Simulation summary

EAM (force field) predicts that Mo2Co2Al (Immm) has an atomic volume of 14.4 Å³/atom. Measurements on unstrained MoO3 (Pnma) find a volume of 12.69 Å³/atom (diffraction). r²SCAN+rVV10 gives MoO3 (Cmcm) (+1% uniaxial strain along [010]) an atomic volume of 12.3 Å³/atom. PET-OMat-S (machine-learned potential) predicts that HfMnRhRu (P-42m) has an atomic volume of 15.5 Å³/atom. In the lab, C4H7I2NS2 (Cc) shows a volume of 15.58 Å³/atom (293 K, diffraction). PET-MAD-S 1.6 (machine-learned potential) gives C4H7I2NS2 (Cc) an atomic volume of 15.8 Å³/atom. HSE12 predicts that IrCo5 (P-62m) has an atomic volume of 13.0 Å³/atom. HSE06 gives Sc3PtAu2 (P4/mmm) an atomic volume of 18.9 Å³/atom. HSE06 gives SrHfN2O8 (P-3) an atomic volume of 11.6 Å³/atom. As measured, CsNiF3 (P63/mmc) has a volume of 17.60 Å³/atom (diffraction). SevenNet-0 (machine-learned potential) gives CsNiF3 (Pm-3m) an atomic volume of 15.3 Å³/atom. LDA predicts that W6NiGa (Pm-3) has an atomic volume of 14.5 Å³/atom. PET-MAD-S 1.6+D3(BJ) (machine-learned potential) predicts that CdZn5Se4Te2 (P31m) (-0.8% biaxial strain in the (0001) plane) has an atomic volume of 24.8 Å³/atom. PET-MAD-S 1.6 (machine-learned potential) predicts that V2Pd3 (I4/mmm) has an atomic volume of 14.2 Å³/atom. r²SCAN gives Sc4Sb2PSe (P4/mmm) an atomic volume of 22.6 Å³/atom. r²SCAN predicts that YHfNi2 (P4/mmm) has an atomic volume of 17.4 Å³/atom. PBEsol predicts that B2 CoAl (Pm-3m) has an atomic volume of 11.2 Å³/atom. Stillinger-Weber (force field) predicts that ordered Cd0.25Zn0.75S (P-4m2) has an atomic volume of 21.0 Å³/atom. PET-OMat-S (machine-learned potential) predicts that Rh2Pt2Cu3 (C2/m) has an atomic volume of 13.7 Å³/atom.